First-principles data

YSeH (P-6m2), +1.5% biaxial strain in the (0001) plane; DFT (LDA); hole effective mass mh* harmonically averaged over directions: 0.190 m0
ordered Ba₀.₅Sr₀.₅TiO₃ (R3m), +1% biaxial strain in the (0001) plane; DFT-PBEsol; hole effective mass mh* harmonically averaged over directions: 1.225 m0; E(ε) − E(0): 2.378 meV atom⁻¹; average in-plane stress (tensile positive): 3.335 GPa
CaMg₂Bi₂ (P-3m1); PBE+D3(BJ); hole effective mass mh* harmonically averaged over directions: 0.109 m0; vs experiment: hole mass 0.46 m_e (single crystal, density-of-states mass from room-temperature Seebeck and Hall data)
ScNbO4 (Cmmm); mBJ; hole effective mass mh* harmonically averaged over directions: 2.377 m0
barium zirconate (I4/m); DFT (r2SCAN); hole effective mass mh* harmonically averaged over directions: 2.274 m0
ScB₅N₆ (P-62m); revTPSS (remark: doubtful); hole effective mass mh* harmonically averaged over directions: 2.391 m0
HfGeSiN₄ (Pm); DFT-PBE (remark: doubtful); hole effective mass mh* harmonically averaged over directions: 1.665 m0
CsMnI3 (P63/mmc); DFT-PBEsol (remark: doubtful); hole effective mass mh* harmonically averaged over directions: 1.481 m0
K₄ZnP₂ (C222₁), +4.5% biaxial strain in the (001) plane, other dimensions held; DFT (r2SCAN) (remark: doubtful); hole effective mass mh* harmonically averaged over directions: 1.509 m0
anatase titanium dioxide, -3% biaxial strain in the (110) plane; LDA (VWN) (remark: doubtful); hole effective mass mh* harmonically averaged over directions: 1.347 m0; vs experiment: unstrained TiO2 (anatase, I41/amd): hole mass 0.8 m_e (298 K)
WMoS3Se (Cm); PBE+D3(BJ); hole effective mass mh* harmonically averaged over directions: 0.745 m0
LiBiTi2O6 (P4/mmm); DFT (r2SCAN) (remark: doubtful); hole effective mass mh* harmonically averaged over directions: 1.435 m0
ordered MoS₀.₅Se₁.₅, isolated sheet, +1.6% biaxial strain in its plane; LDA (VWN); hole effective mass mh* harmonically averaged over directions: 2.926 m0
LiAu₃O₂ (R-3m); DFT-PBEsol; hole effective mass mh* harmonically averaged over directions: 0.243 m0
cubic indium phosphide (F-43m), +2.4% biaxial strain in the (001) plane; RPBE; hole effective mass mh* harmonically averaged over directions: 0.111 m0; vs experiment: unstrained InP (F-43m): hole mass 0.4 m_e (averaged)
Mg₂CdO₃ (Immm), +3% biaxial strain in the (001) plane; optB88-vdW; hole effective mass mh* harmonically averaged over directions: 1.259 m0; E(ε) − E(0): 17.81 meV atom⁻¹; average in-plane stress (tensile positive): 8.107 GPa
ordered Ta₀.₇₅Nb₀.₂₅NO (Cm), +1% biaxial strain in the (001) plane; vdW-DF-C09; hole effective mass mh* harmonically averaged over directions: 1.796 m0; E(ε) − E(0): 3.899 meV atom⁻¹; average in-plane stress (tensile positive): 4.596 GPa
Rb₄PdPtC₄ (C2/m), +3% shear strain between [010] and [100]; DFT-PBEsol (remark: doubtful); hole effective mass mh* harmonically averaged over directions: 0.526 m0
Cs₂SnBrClI₄ (I4mm), +1.5% biaxial strain in the (001) plane; MS2 (remark: doubtful); hole effective mass mh* harmonically averaged over directions: 0.935 m0
KScTi2O6 (Pmm2); DFT-PBE; hole effective mass mh* harmonically averaged over directions: 2.271 m0
GeSiN₂O (Cc), -1% uniaxial strain along [010]; DFT-PBEsol (remark: doubtful); hole effective mass mh* harmonically averaged over directions: 1.991 m0
ordered W₀.₅Mo₀.₅Se₂ (P-6m2), +2.4% biaxial strain in the (0001) plane; GFN1-xTB (tight binding); hole effective mass mh* harmonically averaged over directions: 0.589 m0; E(ε) − E(0): 11.81 meV atom⁻¹; average in-plane stress (tensile positive): 3.925 GPa
TiWO₅ (I4mm); DFT-PBE (remark: doubtful); hole effective mass mh* harmonically averaged over directions: 1.469 m0
ordered LuTa₀.₅Nb₀.₅O₄ (P2), -1.2% biaxial strain in the (010) plane; DFT-PBE; hole effective mass mh* harmonically averaged over directions: 2.498 m0; average in-plane stress (tensile positive): -3.980 GPa